Computed values

Compound, Space group, Case, Functional, Remark, Result, experiment
tetragonal RbMnTe2 (100), I-4m2, film thickness 8.6 Å, AM05, -, work function 3.7 eV, -
orthorhombic VOClBr, Imm2, -, vdW-DF-C09, -, net moment 0.2 μB/atom, -
orthorhombic SiGeO4, C222_1, -, DFT (PBEsol), -, density 3.126 g/cm³; mean distance to the nearest neighbour 1.648 Å; lattice constant a 7.065 Å; lattice constant b 7.070 Å; lattice constant c 7.007 Å; mean distance from Si to its 4 nearest neighbours 1.629 Å, -
trigonal HfZrS2Se2, P3m1, "P on the Se site (next to 3 Hf), site fraction 1/8", HSEsol, -, calculated widest gap near the Fermi level 0.629 eV; calculated gap between filled and empty levels 0.000 eV, -
BN (boron nitride), -, "S on the N site in a sheet, site fraction 1/16", r2SCAN meta-GGA, doubtful, ionization energy 3.0 eV, -
IrPtO4, Pmmm, -, DFT (PBE), doubtful, energy of formation -0.6 eV/atom, -
rhombohedral C (carbon), R-3m, "atomically thin sheet, 2-layer slab", r2SCAN+rVV10, -, work function 4.3 eV, "C (graphene, P63/mmc): work function 4.5 eV (monolayer, UPS)"
PdNiGaAs, Pmn21, "(100) surface, 3.5 Å film", r2SCAN meta-GGA, -, density of states within about 0.2 eV of the Fermi level 0.422 states/eV per atom, -
trigonal In2PSb, P3m1, -, DFT-LDA, -, energy of formation -0.1 eV/atom, -
monoclinic Sb2SeSTe, P2/m, "Al on the Sb site (next to 2 S, 1 Se and 3 Te), site fraction 1/16", MACE-MPA-0+D3(BJ) (machine-learned potential), -, substitution energy -1.0 eV, -
trigonal Ga2AlN3 (11-20), P3m1, film thickness 7.9 Å, DFT (PBEsol), -, ionization energy 5.7 eV, -
trigonal Ga2AlP3, P3m1, -, PET-OMAD-S+D3(BJ) (machine-learned potential), -, volume 20 Å³/atom, -
orthorhombic Cd2STe, Pmn2_1, -, GLLB-SC, -, calculated band gap 1.0 eV, -
rock-salt CsCl, Fm-3m, "(001) surface, 13.8 Å film", DFT (PBEsol), -, electron affinity 1.1 eV, -
monoclinic Pt2AuAg (010), C2/m, film thickness 8.4 Å, DFT (PBEsol), -, mean distance to the nearest neighbour 2.693 Å; distance between the film's outermost nuclei 7.134 Å; shortest distance between two atoms 2.616 Å, -
trigonal Ga3As2Sb, P3m1, -, PBE+D3, -, calculated gap between filled and empty levels 0.000 eV, -
trigonal NbSiC2, P3m1, "W on the Nb site (site 1 of 2), site fraction 1/8", AM05, -, density of states within about 0.4 eV of the Fermi level 0.346 states/eV per atom, -
LiCaSb, P4/nmm, "Se substituting for Sb, under +1% of biaxial strain in the (001) plane (on the ordered crystal's own axes), 1 in 8", DFT-LDA, doubtful: it includes the strain energy of another functional's geometry, substitution energy -0.5 eV, -
hexagonal WMo7N8, P-6m2, -, SevenNet-l3i5 (machine-learned potential), -, shear modulus (Hill average) 118.1 GPa; Young's modulus (Hill average) 320.8 GPa; elastic constant C11 510.7 GPa; elastic constant C12 292.0 GPa; elastic constant C13 277.2 GPa; elastic constant C33 715.0 GPa, -
rhombohedral LiVO2 (11-20), R-3m, film thickness 4.1 Å, DFT (PBEsol), -, surface energy 1.5 J/m2, -
MoW2N3, R32, "Ta substituting for W, 25% Ta", DFT-LDA, -, density of states within about 0.4 eV of the Fermi level 0.497 states/eV per atom, -
orthorhombic Cr2PAs (100), Pmn2_1, film thickness 9.3 Å, DFT (PBEsol), doubtful, surface energy 2.1 J/m2, -
ScSnSe2I, I-4m2, "(100) surface, 6.8 Å film", DFT (PBE), -, surface energy 0.3 J/m2, -
monoclinic WMo3S2Te6, Pm, -, DFT-LDA, doubtful: it includes the strain energy of another functional's geometry, energy of formation -0.4 eV/atom, -